When Au₂Sc₇Te₂ (Imm2) is calculated with r2SCAN, the unscreened plasma frequency is 2.32 eV, the root-mean-square Fermi velocity is 2.55 ×10⁵ m/s, the product of resistivity and mean free path is 24.3 ×10⁻¹⁶ Ω m², the smallest intraband plasma frequency is 0.67 eV, the largest principal value of ωp is 3.90 eV and the product of resistivity and electron mean free path along the most favourable axis is 8.75 ×10⁻¹⁶ Ω m². We ran r2SCAN on InZn₂Pt (P6₃/mmc) and found that its optical absorption per unit volume of a small spherical particle in water between 400 and 700 nm is 12 μm²/μm³ and its optical absorption per unit volume of a small spherical particle in water between 700 and 1350 nm is 6.8 μm²/μm³. When MnAg₂CaBr₆ (R3̄) is calculated with r2SCAN+U+rVV10 shifted to the HSE06 gap, the ordinary index no at 589 nm (E ⊥ c) is 2.01 and the c-axis refractive index at 589 nm is 1.99. We ran r2SCAN on Sn₃GaCu₄Ca₂ (P4̄m2) and found that its spectral reflectance R(λ) at 450 nm is 41 %, its spectral reflectance R(λ) at 550 nm is 57 %, its spectral reflectance R(λ) at 633 nm is 67 % and its spectral reflectance R(λ) at 650 nm is 68 %. We ran r2SCAN+rVV10 on C₈H₃₀N₄O₁₂P₄ (P1̄) and found that its average volume per atom is 8 Å³/atom. Experiment gives it a volume of 7.98 Å³/atom (298 K, diffraction). We ran r2SCAN on CuRh₂Ni₉ (P4/mmm) and found that its Rh-site Vzz is -0.66 ×10²¹ V/m², its quadrupole asymmetry parameter for rhodium is 0.00, its Cu-site Vzz is 1.38 ×10²¹ V/m², its quadrupole asymmetry parameter for copper is 0.00, its Cu quadrupolar coupling constant CQ (absolute value) is 7.35 MHz and its highest zero-field quadrupole resonance frequency of the Cu nuclei is 3.67 MHz. When Sn₄Co₂La₃ (C2/m) is calculated with r2SCAN, the size of the spin moment per cobalt atom with spin-orbit interaction included is 1.71 μB. When ordered In₀.₈₇₅Al₀.₁₂₅As (F4̄3m) is calculated with HSE06, the theoretical E_gap with SO coupling is 0.58 eV.